First-principles data

FeAl (iron monoaluminide) (No. 63) by LDA => average DOS within approximately ±0.2 eV of the Fermi level 0.747 states/eV per atom, mean magnitude of the group velocity on the Fermi surface 2.509 10⁵ m/s, spin polarization near E_F -36.26 %, largest atomic spin magnetic moment 1.344 Bohr magnetons [measured: FeAl (Pm-3m): ordered moment = 0 μB (for Fe)]
Cd2PbSSeTe (No. 107) by PBEsol => enthalpy of formation -0.41 eV/atom
MoSSe (No. 156) by r2SCAN+D3(BJ) => enthalpy of formation -0.90 eV/atom
CaGaAsO (No. 186) by r2SCAN+D3(BJ)-ATM (remark: without LO-TO splitting) => top zone-centre optical mode 647 1/cm
KInO2 (No. 164) by PBEsol+D3 => calculated band gap 2.31 eV
Sc6N3SO2 (No. 12) by r²SCAN => calculated density 4.237 g/cm3, average nearest-neighbor distance ⟨d_NN⟩ 2.213 Å, a-axis length 5.621 Å, unit-cell parameter b 9.736 Å, cell length c 5.698 Å, β (conventional cell) 109.2 deg
KTlTeSe4 (No. 8) by r²SCAN (remark: without LO-TO splitting) => top zone-centre optical mode 256 1/cm
ScSbO4 (No. 14) by PBEsol => isotropic aggregate V_S 4.202 km/s, elastic Debye temperature θ_D 611.6 K